Ag4ReEr (F-43m) by PET-OMat-S (machine-learned potential) → bulk modulus B 101 GPa
ZrNbO4 (P-4m2) by GGA-PBEsol → bulk modulus B 204 GPa
CdMgHg2STe3 (Amm2) by PET-OMat-S (machine-learned potential) → bulk modulus B 36 GPa
zinc silicon nitride (ZnSiN2) (P3m1) by GGA-PBEsol → bulk modulus B 182 GPa
TaCrC2 (P4/mmm) by PET-OMat-S (machine-learned potential) → bulk modulus B 244 GPa
Ga3As2Bi (I-4m2) by GGA-PBE → bulk modulus B 49 GPa
AlGa5As6 (Pm) by GFN1-xTB (tight binding) → bulk modulus B 51 GPa
B2 AuLu, cell parameters taken from YAu by PET-MAD-S 1.6 (machine-learned potential) → bulk modulus B 70 GPa
ordered Sn0.5Si0.5C (R3m) by PET-OMAD-S (machine-learned potential) → bulk modulus B 163 GPa
cubic germanium selenide by r²SCAN → bulk modulus B 62 GPa [measured: GeSe (Pnma): bulk modulus 37.9 GPa]
CuZnO2 (R3m) by MACE-MPA-0 (machine-learned potential) → bulk modulus B 119 GPa
Cr3ZrB2 (P6/mmm) by PET-OMat-S (machine-learned potential) → bulk modulus B 232 GPa